[r2SCANh] BeScON (#29): volume = 9.4 Å³/atom
[r2SCAN+rVV10] Y2TiO3(O2)2 (#36): ΔEf = -2.84 eV/atom
[r²SCAN] LaPd6Si3 (#51): magnetic moment = 0.00 μB per atom
[r2SCAN+U] Y3NiO6 (P-1): ρ_calc = 5.26 g/cm^3, E_hull (compound itself excluded from the hull) = 77 meV/atom
[r²SCAN] AuGeNbO5 (Pbca): magnetic moment = 0.00 μB per atom
[r2SCAN+rVV10] Al2GeSb2 (#111): ρ_calc = 4.41 g/cm^3, E_hull (compound itself excluded from the hull) = 28 meV/atom, atomisation energy per atom = 3.59 eV/atom
[r²SCAN] Mg4NiO5 (I4/m): magnetic moment = 0.00 μB per atom
[r²SCAN] BC6N (#160): volume = 5.7 Å³/atom
[r2SCAN+rVV10] MgBeS2 (#92): calculated bandgap energy = 4.41 eV
[r2SCAN+U] MnAlO3 (#2): bulk modulus B0 = 211 GPa
[r2SCAN+U] copper(II) oxide (#9): modulus of rigidity (G) = 46 GPa, modulus of elasticity = 125 GPa [lab value: CuO (C2/c): shear modulus = 47 GPa (polycrystal, measured elastic data extrapolated to full density), Young's modulus = 125 GPa (polycrystal, measured elastic data extrapolated to full density)]
[r2SCAN+rVV10] AgSbTe (100) (#62): E_surf = 0.33 J/m^2
[r²SCAN] LaCo4B4 (P42/n), (130) surface, no spin: E_vac − EF = 3.98 eV
[r²SCAN] FePd6Pt (#225): ΔEf = -0.09 eV/atom
[r²SCAN] CoRhSi (Pnma): maximum on-site magnetic moment = 1.15 Bohr magnetons, saturation magnetisation μ_0M_s = 0.45 T, absolute value of the spin polarization at EF = 62 %, energy change from FM to the most stable non-FM ordering = 16 meV per magnetic atom
[r²SCAN] Li22Cu4O13 (#12): ρ_calc = 3.00 g/cm^3, E_hull (compound itself excluded from the hull) = 26 meV/atom, atomisation energy per atom = 3.98 eV/atom
[r²SCAN] Cr4GaGeC2 (#194) (remark: the magnetic order is undecided): maximum on-site magnetic moment = 2.02 Bohr magnetons, saturation magnetisation μ_0M_s = 0.00 T, absolute value of the spin polarization at EF = 0.00 %, energy change from FM to the most stable non-FM ordering = -61 meV per magnetic atom
[r2SCAN+rVV10] Fr2KSb (P63/mmc): bulk modulus B0 = 12 GPa
[r2SCAN+rVV10] TlFeO3 (P63/mmc): maximum on-site magnetic moment = 3.70 Bohr magnetons, saturation magnetisation μ_0M_s = 0.00 T, energy change from FM to the most stable non-FM ordering = -235 meV per magnetic atom
[r2SCAN+rVV10] Pd2SnRuTe6 (R-3m): ΔEf = -0.18 eV/atom
[r2SCAN+rVV10] TiIr2O7 (C2/m): ρ_calc = 8.32 g/cm^3, E_hull (compound itself excluded from the hull) = 118 meV/atom, atomisation energy per atom = 5.50 eV/atom, density of states at the Fermi level = 0.15 per eV per atom
[r2SCAN+U+rVV10] Ni2Al2O5 (Pmma): magnetic moment = 0.00 μB per atom
[r2SCAN+rVV10] LaNbF7 (P-1): ΔEf = -3.83 eV/atom
[r²SCAN] MnAl3Ge (#139): volume = 15.6 Å³/atom